{"formula": "In2Sb4TeSe7", "sg": "Pm", "xc": "MS1", "remark": "doubtful: it includes the strain energy of another functional's geometry", "E_form [eV per atom]": -0.22}
{"formula": "Ba2La2Zr3TiN10", "sg": "I4mm", "xc": "GGA-PBEsol", "E_form [eV per atom]": -1.25}
{"formula": "Ru4Al3Ge3", "sg": "Cmmm", "xc": "PET-OMat-S (machine-learned potential)", "E_form [eV per atom]": -0.41}
{"formula": "BiTeSe4", "sg": "P-1", "case": "two-dimensional crystal, 1 layer", "xc": "r²SCAN+D3(BJ)", "E_form [eV per atom]": 0.01}
{"formula": "corundum-type Mg4Nb2O9", "lab value": "formation enthalpy -4424 kJ/mol (powder, DSC heat of reaction of MgO with Nb2O5)", "xc": "MACE-MPA-0 (machine-learned potential)", "E_form [eV per atom]": -2.85}
{"formula": "ilmenite-type CuVO3", "sg": "R-3", "xc": "r2SCAN meta-GGA", "E_form [eV per atom]": -1.96}
{"formula": "YbPb", "sg": "P4/mmm", "lab value": "formation enthalpy -130 kJ/mol (300 K, direct synthesis calorimetry)", "xc": "HSE06 hybrid DFT", "remark": "doubtful: it includes the strain energy of another functional's geometry", "E_form [eV per atom]": -0.53}
{"formula": "Sn3GeRuP4", "sg": "P1", "xc": "HSE06 hybrid DFT", "E_form [eV per atom]": -0.21}
{"formula": "SnSeTe", "sg": "Pnma", "xc": "PET-MAD-S 1.6 (machine-learned potential)", "E_form [eV per atom]": -0.23}
{"formula": "Ta3Nb3Pt2", "sg": "R32", "xc": "GGA-PBEsol", "E_form [eV per atom]": -0.43}
{"formula": "Zr4ZnIn", "sg": "C2/m", "xc": "DFT-LDA", "remark": "doubtful: it includes the strain energy of another functional's geometry", "E_form [eV per atom]": -0.19}
{"formula": "CaMgPd", "sg": "Pnma", "xc": "PET-OMAD-S (machine-learned potential)", "E_form [eV per atom]": -0.58}